NiAs-type ZrTe [P63/mmc] was studied in GGA-PBEsol, where its volume per atom equals 23.0 Å^3/atom. In the lab, it shows a volume of 22.49 Å³/atom (diffraction).

rock-salt SnSb [Fm-3m] ([111] axis strained uniaxially by -2%) was studied in GGA-PBE, where its energy relative to the unstrained structure equals 1.467 meV/atom.

TaSi2C3 [P3m1] was studied in PET-OMat-S (machine-learned potential), where its modulus of rigidity (Hill average) equals 85.25 GPa, its modulus of elasticity (Hill average) equals 223.5 GPa, its C11 equals 380.5 GPa, its C12 equals 90.23 GPa, its C13 equals 99.93 GPa and its C33 equals 435.8 GPa.

Within GGA-PBE, Ca3SeTe2 [P-6m2] (remark: without LO-TO splitting) is found to have a highest optical phonon frequency at Γ of 247 cm^-1.

Within GGA-PBE, Ta2Co3Ag [R-3m] is found to have a D_calc of 12.88 g cm⁻³, an average nearest-neighbour interatomic distance of 2.582 Å, a cell parameter a of 4.887 Å, a unit-cell edge length c of 12.09 Å and a mean bond length between the Ta site and its 16 nearest neighbours of 2.907 Å.

Within GGA-PBEsol, LiTiAg2 [Fm-3m] (on the lattice of LiTiPt2) is found to have a density of states within about 0.2 eV of the Fermi energy of 0.863 states/eV per atom and an average band velocity magnitude at EF of 3.162 10⁵ m/s.

Within LDA, BAl5N5As [P3m1] (remark: doubtful) is found to have a density of states within about 0.4 eV of the Fermi energy of 0.083 states/eV per atom.

Within MACE-MPA-0 (machine-learned potential), FeNi2 [Cmmm] is found to have a volume per atom of 11.3 Å^3/atom.

NiGeC [F-43m] was studied in GGA-PBE, where its volume per atom equals 12.0 Å^3/atom.

InAlSb2 [Cm] (ε_biax = +1.5% in the (010) plane) was studied in HSE06@PBE, where its calculated lowest direct band-gap energy E_dir equals 0.893 eV.

Within GGA-PBEsol, Bi4SeS5 [P21/m] is found to have a calculated electronic band gap of 1.04 eV.

Within GGA-PBE, CaPb2 [P63/mmc] is found to have a density of states within about 0.4 eV of the Fermi energy of 0.448 states/eV per atom and a Γ-point frequency of the computational cell's topmost phonon branch of 167.6 cm^-1.

WSnS3Se [P3m1] was studied in GGA-PBE (remark: doubtful: it includes the strain energy of another functional's geometry), where its formation energy equals -0.26 eV per atom.

half-Heusler YPdBi was studied in GGA-PBEsol, where its bulk modulus B0 equals 88 GPa.

Within HSE06@PBE, wurtzite AlSb (ε_biax = +1% in the (10-10) plane) is found to have a calculated lowest direct band-gap energy E_dir of 1.469 eV. In experiments on unstrained AlSb (F-43m), the smallest direct gap is 2.15 eV.

Within optB88-vdW, Hf3Ti2N5 [R-3m] ([11-20] axis strained uniaxially by +1%) is found to have a calculated electronic band gap of 0.00 eV.

TiSiO4 [Cmmm] was studied in r²SCAN (remark: without LO-TO splitting), where its highest optical phonon frequency at Γ equals 876 cm^-1.

Within GGA-PBEsol, CsRbFCl [P4/mmm] is found to have a frequency of the lowest Γ-point optical mode (negative values denote imaginary frequencies) of -81.60 cm^-1.

Within GGA-PBE, tetragonal Mn2Sb [P4/nmm] (-2.4% biaxial strain in the (001) plane, other dimensions held) is found to have a density of states within about 0.4 eV of the Fermi energy of 0.838 states/eV per atom, a highest spin magnetic moment among all atomic sites of 3.105 μB and a mean biaxial stress (tension positive) of -5.450 GPa. Experiment gives unstrained Mn2Sb (Cu2Sb type, P4/nmm) an ordered moment of 2.1 μB (for Mn, Mn1 site, antiparallel to Mn2).

LaScTa2O8 [Cm] was studied in GGA-PBE (remark: doubtful), where its direction-averaged hole mass mh (harmonic mean) equals 5.195 m_e.

Within rSCAN, Sc3C2Cl [P-3m1] (remark: doubtful) is found to have a direction-averaged hole mass mh (harmonic mean) of 0.527 m_e.

PbSiBi2 [R3m] was studied in PBE+D3(BJ), where its formation energy equals 0.30 eV per atom.

Mn2PAs [P-6m2] was studied in r²SCAN, where its density of states within about 0.2 eV of the Fermi energy equals 0.508 states/eV per atom, its average band velocity magnitude at EF equals 4.063 10⁵ m/s, its near-EF spin polarization equals -33.68 % and its highest spin magnetic moment among all atomic sites equals 2.914 μB.

Within GGA-PBE, WTa5N6 [C2/m] is found to have a mean bond length between the Ta site and its 6 nearest neighbours of 2.236 Å.

Within SevenNet-0 (machine-learned potential), Ge3As4 [I-43d] is found to have a formation energy of 0.07 eV per atom.

Within GGA-PBE, Mn2Fe2PdNi3 [Pmmm] is found to have a d_max from Ni to its first coordination shell of 2.691 Å.

Within PET-OMAD-S (machine-learned potential), RuAs4 [P-1] is found to have a volume per atom of 18.8 Å^3/atom.

Within LDA, AlBAs2 [R3m] ([0001] axis strained uniaxially by +3%) is found to have a volume per atom of 18.2 Å^3/atom.

Within r²SCAN, Zr2Ti2CN3 [R-3m] (ε_biax = -0.75% in the (0001) plane) is found to have a strain along the (0001) plane normal of 0.524 %.

La4N2S3 [Pnnm] was studied in vdW-DF-cx, where its electron effective mass m* equals 0.93 m_e.

Na2Ba2H3F3 [P-4m2] (under 12 GPa pressure) was studied in GGA-PBEsol, where its direction-averaged hole mass mh (harmonic mean) equals 1.302 m_e.

In3Ge2 [C2/m] was studied in GGA-PBE, where its density of states within about 0.2 eV of the Fermi energy equals 0.443 states/eV per atom.